First-principles data

Crystal & Symmetry & System & Functional & Result & experimental value \\
\hline
YSc2InN4 & I-4m2 & -3% uniaxial strain along [001] & MACE-MPA-0 (machine-learned potential) & energy relative to the unstrained cell 10.07 meV/atom; uniaxial stress, positive in tension -8.867 GPa & - \\
ordered AlP$_{0.5}$Sb$_{0.5}$ & R$\bar{3}$m, no. 166 & - & GGA-PBE & formation energy -0.14 eV/atom & - \\
fcc Ni & - & - & GGA-PBEsol & elastic constant C12 188.0 GPa; elastic constant C44 152.0 GPa; largest spin moment on one atom 0.662 μB & C12 152 GPa (single crystal, 298 K), C44 124.2 GPa (single crystal, 298 K), ordered moment 0.6 μB (for Ni, reduced to saturation at 0 K) \\
SnHgCaSe$_{3}$ & P$\bar{6}$, no. 174 & - & TASK & hole mass (harmonic mean over directions) 0.919 m_e & - \\